{"compound": "wurtzite ZnSe", "method": "LDA", "computed lowest direct bandgap [eV]": 0.919, "measured": "band gap 2.8 eV (wurtzite, 300 K, direct)"}
{"compound": "BaSrTi2O6", "space_group": "P4/mmm", "system": "on the lattice of BaSrHf2O6", "method": "GGA-PBEsol", "computed lowest direct bandgap [eV]": 1.706, "measured": "BaSrTi2O6 (alloy, Pm-3m): smallest direct gap 3.96 eV (film, optical transmittance)"}